Calculated properties

Formula, Symmetry, Case, Theory, Remark, Result, observed
Ir2Si, Pnma, -, r²SCAN, -, magnetic moment per atom 0.00 μB per atom, -
CrVO4, Cc, -, r²SCAN, -, E_f -2.46 eV per atom, -
CsCrF3, C2/c, -, r2SCAN+U+rVV10, -, largest atomic magnetic moment 3.03 μ_B; saturation magnetization 0.00 T; magnetic energy difference ΔE = E_other − E_FM (lowest-energy other order) -43 meV per magnetic atom, -
Na2MnO3, C2/m, -, r²SCAN, -, magnetic moment per atom 0.00 μB per atom, -
HfZrI4, P2/m, -, r2SCAN+rVV10, -, magnetic moment per atom 0.00 μB per atom, -
La2CuIrO6, P21/c, -, r²SCAN, -, theoretical density 8.32 g/cm³; energy above the convex hull of competing phases 17 meV per atom; E_coh per atom 5.89 eV per atom; D(E_F) 0.19 per eV per atom, -
LaPt2B, P6222, nonmagnetic calculation, GGA-PBE, -, cell volume per atom 17.9 Å³/atom, LaPt2B (P6222): volume 17.38 Å³/atom (diffraction)
CsAuO, Cmcm, -, r2SCAN+rVV10, -, E_f -0.90 eV per atom, -
CsBS2, Immm, -, r2SCAN+rVV10, -, E_f -0.99 eV per atom, -
LaInTe2, I41md, -, HSE, -, E_f -1.30 eV per atom, -
SrCuO2I, Cmcm, -, HSE, -, E_f -1.46 eV per atom, -
EuIr4In2Ge4, I-42m, -, r²SCAN, -, calculated bandgap energy 0.09 eV, band gap 0.26 eV (optical)
Ta2ReOs, Fm-3m, -, GGA-PBE, -, magnetic moment per atom 0.00 μB per atom, -
Rb2PtAs2, Pnma, -, HSE, -, calculated smallest valence-to-conduction band separation at the same k-point 1.95 eV, -
LaMgNi4, F-43m, -, r²SCAN, -, theoretical density 7.45 g/cm³; energy above the convex hull of competing phases -11 meV per atom; E_coh per atom 4.28 eV per atom; D(E_F) 0.63 per eV per atom, -
BaCaCoN2, C2/m, -, r²SCAN, -, E_f -0.66 eV per atom, -
Rb2ZnGeSe4, I-42m, -, r²SCAN, -, ε_∞ (r2SCAN) 5.03, -
thallium purple bronze TlMo6O17, -, -, r²SCAN, -, E_f -2.06 eV per atom, -
Li3NiGa2, Imm2, -, r²SCAN, -, cell volume per atom 13.1 Å³/atom, -
Na3MnCr3O8, R-3m, -, r2SCAN+U, -, cell volume per atom 10.7 Å³/atom, -
RbSnF3, P63mc, -, HSE, -, magnetic moment per atom 0.00 μB per atom, -
Li7Sc2Zn3, P4/mmm, -, GGA-PBE, -, cell volume per atom 18.7 Å³/atom, -
Mg4Co2GeO8, P3m1, -, r2SCAN+U, the magnetic order is undecided, magnetic moment per atom 0.00 μB per atom, -
Hf6PtAs2, P-62m, -, r²SCAN, -, theoretical density 13.43 g/cm³; energy above the convex hull of competing phases 32 meV per atom; E_coh per atom 6.36 eV per atom; D(E_F) 0.53 per eV per atom, -